Calculated properties

With PET-MAD-S 1.6 (machine-learned potential), we obtain for La2Y4SnSiC2 (space group I4/mmm) a formation energy of -0.6 eV/atom. With BEEF-vdW, we obtain for MgCu2SnSSe3 (space group Cm) a computed band gap of 0.0 eV. Calculations on CaLaAgGa intermetallic (space group F-43m) with r2SCAN meta-GGA yield a lowest optical phonon at the zone centre (negative if imaginary) of 70.76 cm⁻¹. With r2SCAN meta-GGA, we obtain for Ag5Sn (space group C2) (-3% biaxial strain in the (100) plane) a density of states within about 0.2 eV of the Fermi level of 0.258 states/eV per atom and a mean in-plane stress, positive in tension of -3.590 GPa. With HSE06 hybrid DFT, we obtain for Sr2MgBN3 (space group P4/mmm) a computed smallest direct gap of 1.658 eV. Calculations on BaCaPdGa intermetallic (space group R3m) with DFT (PBEsol) yield a resistivity times mean free path, ρλ (in the basal plane) of 15.64 10⁻¹⁶ Ω m², a resistivity times mean free path, ρλ (along c) of 31.90 10⁻¹⁶ Ω m², a Poisson's ratio (Hill average) of 0.333, a longitudinal speed of sound in a polycrystal of 2.696 km/s, a transverse speed of sound in a polycrystal of 1.349 km/s and an elastic Debye temperature of 142.4 K. Calculations on Ni6SiSb (space group P4/mmm) with DFT (PBEsol) yield an elastic constant C33 of 307.3 GPa, an elastic constant C44 of 105.1 GPa, a Poisson's ratio (Hill average) of 0.312, a longitudinal speed of sound in a polycrystal of 6.054 km/s, a transverse speed of sound in a polycrystal of 3.162 km/s and an elastic Debye temperature of 467.8 K. Calculations on La4Se5S (space group P-1) with DFT (PBEsol) yield a lowest optical phonon at the zone centre (negative if imaginary) of 57.73 cm⁻¹, a mean electronic relative permittivity of 6.740 and a long-wavelength refractive index (mean over directions) of 2.596. Calculations on CaMgTe2 (calcium magnesium telluride) (space group R-3m) (under biaxial strain of -3.6% in the (0001) plane) with MACE-MPA-0 (machine-learned potential) yield an energy relative to the unstrained cell of 21.34 meV/atom and a mean in-plane stress, positive in tension of -3.375 GPa. Calculations on Nb7MoC4 (space group P3m1) with r2SCAN meta-GGA yield a formation energy of -0.6 eV/atom. Calculations on InAlN2 (space group Pmm2) with PET-OMAD-S (machine-learned potential) yield a bulk modulus of 162 GPa. With DFT-LDA, we obtain for Mg6InSn intermetallic (space group P4/mmm) a volume of 22 Å³/atom. With LDA+SOC, we obtain for TeAsCl (space group P63mc) (-2.4% strain applied along the [1-100] axis) a computed band gap of 0.9 eV. With r2SCAN meta-GGA, we obtain for Ga2Al4P3Bi3 (space group P-4m2) (remark: without LO-TO splitting) a highest zone-center phonon frequency of 404 cm-1. With HSE06 hybrid DFT, we obtain for FeBi2 intermetallic (space group I4/mcm) a density of states within about 0.2 eV of the Fermi level of 0.454 states/eV per atom, a spin polarisation near the Fermi level of -5.19 % and a largest spin moment on one atom of 3.359 μB. Calculations on delta-AuSn (space group P63/mmc) (+0.5% strain applied along the [0001] axis) with DFT (PBEsol) yield a volume of 23 Å³/atom. When unstrained AuSn (P63/mmc) is measured, the volume is 22.35 Å³/atom (diffraction). With r2SCAN meta-GGA, we obtain for Hf3ZrO (hafnium zirconium oxide) (space group Pm-3m) a volume of 18 Å³/atom. With MACE-MPA-0+D3(BJ) (machine-learned potential), we obtain for Na2SICl3Br2 (space group Fmm2) (remark: doubtful: it relaxed to a cell whose proportions differ from the given one's by over 8%) a formation energy of -0.9 eV/atom. With HSE03, we obtain for AuSn2 intermetallic (space group C2/c) a density of states within about 0.2 eV of the Fermi level of 0.383 states/eV per atom. Calculations on ScMgAlO4 (scandium magnesium aluminum oxide) (space group R3m) with r2SCAN meta-GGA yield a density of 3.537 g/cm³, a mean distance to the nearest neighbour of 1.927 Å, a lattice constant a of 3.240 Å, a lattice constant c of 24.82 Å and a mean distance from the Mg site to its 4 nearest neighbours of 1.954 Å. Calculations on Cu2CdSnTe4 (space group I-42m) with PET-OMAD-S (machine-learned potential) yield a formation energy of -0.2 eV/atom. Calculations on Cs3RbTe2 (cesium rubidium telluride) (space group P-4m2) with PET-OMAD-S (machine-learned potential) yield a shear modulus (Hill average) of 4.27 GPa, a Young's modulus (Hill average) of 11.35 GPa, an elastic constant C11 of 15.70 GPa, an elastic constant C12 of 9.17 GPa, an elastic constant C13 of 7.96 GPa and an elastic constant C33 of 17.90 GPa. With DFT (PBEsol), we obtain for YAuS2 (yttrium gold sulfide) (space group P2/m) a highest zone-centre vibration of the computed cell of 338.6 cm⁻¹. Calculations on YVIr2Al (space group I-4m2) with BEEF-vdW yield a volume of 18 Å³/atom.